Computed values

Crystal  Symmetry  Method  Average volume per atom [Å³ per atom]  expt.
B2 NiAl  Pm-3m  revTPSS  11.7  volume 11.96 Å³/atom (diffraction)
Au2ZrAl  Pmmn  r2SCAN  18.0  -
ordered Ga0.5Al0.5P  P-4m2  r2SCAN  20.4  -
V2MoRu  Fm-3m  r2SCAN  13.8  -
YSb3S6  P2_1/m  r2SCAN+rVV10  24.4  -
KBC2NH9  P2_1/c  HSE06+D3  9.5  volume 10.19 Å³/atom (173 K, diffraction)
orthorhombic NaBH4  -  r2SCAN  8.9  -
Co2ZnSi  P4/mmm  r2SCAN  10.9  -
MgZr3Zn4  I4/mmm  r2SCAN  17.9  -
tetragonal Fe3B  I-4  r2SCAN  9.9  -
La2O  Fd-3m  r2SCAN  25.8  -
LaCu3Ru4O12  Im-3  r2SCAN  10.4  -